Within SevenNet-0 (machine-learned potential), trigonal Pt2Ga3 [P-3m1, #164] (remark: doubtful: it relaxed to a cell whose proportions differ from the given one's by over 8%) is found to have a cell volume per atom of 17 Å³ per atom. As measured, it has a volume of 15.95 Å³/atom (diffraction). cubic ordered AlSb0.75As0.25 [P-43m, #215] was studied in PET-OMAD-S (machine-learned potential), where its compression modulus equals 54 GPa. Within BLYP, face-centered cubic iridium is found to have an average DOS within approximately ±0.4 eV of the Fermi level of 1.115 states/eV per atom. rhombohedral ZrNb2B6 [R-3m, #166] was studied in PBEsol, where its E_form equals -0.9 eV atom⁻¹. hexagonal LiMg [P-6m2, #187] was studied in PBEsol, where its cell volume per atom equals 21 Å³ per atom. trigonal BaAlGeH [P3m1, #156] (biaxially strained by -2% in the (0001) plane) was studied in PBEsol, where its compression modulus equals 58 GPa. Within PET-OMat-S (machine-learned potential), Pb2SnS2Se [I4/mmm] (+1.5% biaxial strain in the (001) plane) is found to have an E_strain of 4.663 meV/atom and a mean in-plane stress σ_∥ (positive = tensile) of 1.758 GPa. Within SevenNet-0 (machine-learned potential), tetragonal TaCo2Al [P4/mmm, #123] is found to have an E_form of -0.4 eV atom⁻¹. HfWNbC3 [P3m1] was studied in PBEsol, where its compression modulus equals 318 GPa. rhombohedral ordered Sc0.5In0.5N [R3m, #160] was studied in PBEsol, where its cell parameter a equals 3.483 Å, its length of lattice vector c equals 16.85 Å, its crystallographic density D_x equals 5.286 g cm⁻³, its mean NN distance equals 2.101 Å, its shortest Sc nearest-neighbour distance equals 2.075 Å and its distance from scandium to the furthest atom in its first coordination sphere equals 2.102 Å. rock-salt carborundum was studied in RPBE, where its cell volume per atom equals 9 Å³ per atom. Measurements on SiC (27-layer polytype, R3m) find a volume of 10.34 Å³/atom (diffraction). RuAg [R-3m] was studied in r2SCAN, where its in-plane ρλ product equals 4.664 10⁻¹⁶ Ω m² and its ρ_0λ along c equals 6.504 10⁻¹⁶ Ω m². tetragonal ordered Mg0.5Hg0.5S [P-4m2, #115] (uniaxially strained by -2% along [001]) was studied in RPBE+SOC, where its hole effective mass m_h* harmonically averaged over directions equals 0.408 mₑ. Within PBEsol, trigonal TiVCN [P3m1, #156] is found to have an average DOS within approximately ±0.2 eV of the Fermi level of 0.831 states/eV per atom, an average electron speed at the Fermi level of 2.128 10⁵ m/s, a spin polarisation near the Fermi level of 13.74 %, a Hill-averaged shear modulus G_H of 151.2 GPa, a Hill-averaged Young's modulus of 385.1 GPa and an elastic constant C11 of 508.9 GPa. Within PBEsol on HSE06 bands + spin-orbit coupling, zinc-blende aluminium arsenide [F-43m, #216] is found to have a one-third of the trace of the electron mobility tensor at 300 K of 459.9 cm²/(V s) and a hole mobility at 300 K averaged over x, y and z of 189.7 cm²/(V s). In experiments on it, the electron mobility is 180 cm²/(V s) (cubic, 300 K) and the hole mobility is 100 cm²/(V s) (approximate). Ta2VCN2 [P3m1] (on the lattice of Ta2NbCN2) was studied in LDA, where its average DOS within approximately ±0.2 eV of the Fermi level equals 0.532 states/eV per atom. Within HSE06@PBE, rock-salt magnesium sulphide is found to have a calculated lowest direct band-gap energy E_dir of 4.958 eV. Within PET-OMAD-S (machine-learned potential), rhombohedral CuAg3O2 [R-3m, #166] is found to have a cell volume per atom of 16 Å³ per atom. cubic BN (boron nitride) [F-43m, #216] was studied in GFN1-xTB (tight binding), where its total energy per atom referenced to the wurtzite (B4) structure equals -23.74 meV/atom. tetragonal NbP (niobium monophosphide) [I41md, #109] was studied in PBEsol, where its crystallographic density D_x equals 6.621 g cm⁻³, its mean NN distance equals 2.517 Å, its cell parameter a equals 3.319 Å, its length of lattice vector c equals 11.28 Å and its ⟨d_NN⟩ (Nb site, 6-fold coordination) equals 2.521 Å. When NbP (I41md) is measured, the density is 6.5 g/cm³ (tetragonal, 298 K) and a = 3.335, c = 11.379 Å (non-centrosymmetric tetragonal, 300 K, powder XRD). Y2C [R-3m] was studied in PBEsol, where its calculated electronic band gap equals 0.0 eV. Experimentally, it has a band gap of 0 eV (metallic, no gap). Within B3PW91, trigonal ordered Cd0.5Hg0.5Te [P3m1, #156] is found to have a calculated electronic band gap of 0.8 eV. Within PBE+D3(BJ), zinc-blende AlP [F-43m] is found to have a calculated electronic band gap of 1.6 eV. Experimentally, it has a band gap of 2.45 eV (300 K, indirect). rhombohedral Ti2CN [R-3m, #166] was studied in LDA, where its average DOS within approximately ±0.2 eV of the Fermi level equals 0.314 states/eV per atom and its average electron speed at the Fermi level equals 6.255 10⁵ m/s. orthorhombic CuAl [Pmmn, #59] (same cell size and shape as AgAl) was studied in PBE+rVV10L, where its average DOS within approximately ±0.2 eV of the Fermi level equals 0.352 states/eV per atom and its average electron speed at the Fermi level equals 7.823 10⁵ m/s. cubic NaSbF6 (sodium hexafluoroantimonate(V)) [Fm-3m, #225] (uniaxially strained by -1.5% along [111]) was studied in PBEsol, where its E_strain equals 0.348 meV/atom and its σ (uniaxial, tension positive) equals -0.202 GPa. cubic YAg2Cd [Fm-3m, #225] was studied in PBEsol, where its compression modulus equals 86 GPa. Within PET-OMat-S (machine-learned potential), tetragonal Cs2SnBr4Cl2 [I4/mmm, #139] is found to have a cell volume per atom of 38 Å³ per atom. tetragonal ordered Ge0.25Si0.75 [P-4m2, #115] was studied in GFN1-xTB (tight binding), where its cell volume per atom equals 23 Å³ per atom. ZrO2 [P42/nmc] (+3% uniaxial strain along [110]) was studied in PET-OMat-S (machine-learned potential), where its cell volume per atom equals 12 Å³ per atom. Measurements on unstrained ZrO2 (P42/nmc) find a volume of 11.13 Å³/atom (diffraction). cubic KH (potassium hydride) [Fm-3m, #225] was studied in GW (G0W0 from PBE), where its calculated electronic band gap equals 6.1 eV. Within r2SCAN, cubic C (carbon) [Fd-3m, #227] (at p = 3 GPa) is found to have a cell volume per atom of 6 Å³ per atom. Experiment gives C (Fd-3m) at ambient pressure a volume of 5.67 Å³/atom (323 K, diffraction).